DFT results

ZrRh₄Ga₃ (space group R3̄m), (0001) biaxial strain, ε = -2% by r²SCAN => volume per atom 14.3 Å3/atom
VCrMnGe (space group F4̄3m), -3.6% axial strain in the [110] direction by PBEsol (remark: doubtful) => density of electronic states g(E) within roughly 0.2 eV on either side of the Fermi level 0.804 states/eV per atom, mean magnitude of the group velocity on the Fermi surface 2.009 10⁵ m/s, degree of spin polarisation around EF -63.76 %, highest spin magnetic moment among all atomic sites 1.305 Bohr magnetons, E_MCA (positive: easy axis, negative: easy plane) -0.006 meV/atom, magneto-crystalline anisotropy energy (MAE) per volume (positive values favour an easy axis) -0.088 MJ/m³
Ta₃Zr₂CN₄ (space group P3m1) by r²SCAN => bulk modulus B0 288 GPa
BaLa₂SnO₆ (space group P4/mmm) by PBEsol => density of electronic states g(E) within roughly 0.2 eV on either side of the Fermi level 0.597 states/eV per atom
SiGe3N4O2 (space group P1), +4.5% biaxial strain in the (001) plane, other dimensions held by r²SCAN => conduction-band effective mass 0.33 mₑ
β-tridymite SiO2 (space group P63/mmc), +1.5% shear strain between [11-20] and [0001] by HSE06 => mean NN distance 1.601 Å, d_min(O–first shell) 1.599 Å, longest O bond length in the first coordination shell 1.604 Å
Bi₂CN₂O₂ (space group P6₃/mmc) by r²SCAN => bulk modulus B0 107 GPa
stannite Cu2MnSnS4 (space group I-42m), +0.5% uniaxial strain along [001] by PBEsol => density of electronic states g(E) within roughly 0.2 eV on either side of the Fermi level 0.154 states/eV per atom, degree of spin polarisation around EF 26.81 %, highest spin magnetic moment among all atomic sites 3.991 Bohr magnetons, total energy per atom referenced to zero strain 0.051 meV/atom, applied uniaxial stress (σ > 0 for tension) 0.226 GPa; vs measured: unstrained Cu2MnSnS4 (I-42m): ordered moment = 4.28 μB (single crystal, for Mn, 2 K, single-crystal neutron diffraction)
pyrochlore Bi₂Sn₂O₇, +2% axial strain in the [110] direction by revTPSS => onset energy of strong light absorption (abs. coeff. 10/μm) 3.513 eV, optical reflectivity at a wavelength of 589 nm 19.57 %, index of refraction at 589 nm 2.587, imaginary part of the refractive index at 589 nm 0.000, index of refraction at 193 nm 1.769, imaginary part of the refractive index at 193 nm 1.892
NbVSSe3 (space group P3m1) by r2SCAN+rVV10 => density of electronic states g(E) within roughly 0.2 eV on either side of the Fermi level 0.571 states/eV per atom, degree of spin polarisation around EF 45.70 %, highest spin magnetic moment among all atomic sites 1.360 Bohr magnetons
Ba₂Pt₃AgSn₄ (space group P4̄m2) by HSE06 => calculated bandgap 0.00 eV
CoNi₂Hg (space group P4/mmm), at the lattice parameters of CoNi₂Zn by PBEsol+DMFT => largest paramagnetic-state d-shell local moment at long times 0.988 Bohr magnetons, maximum instantaneous local moment of a d shell 1.624 Bohr magnetons, quasiparticle mass enhancement 2.299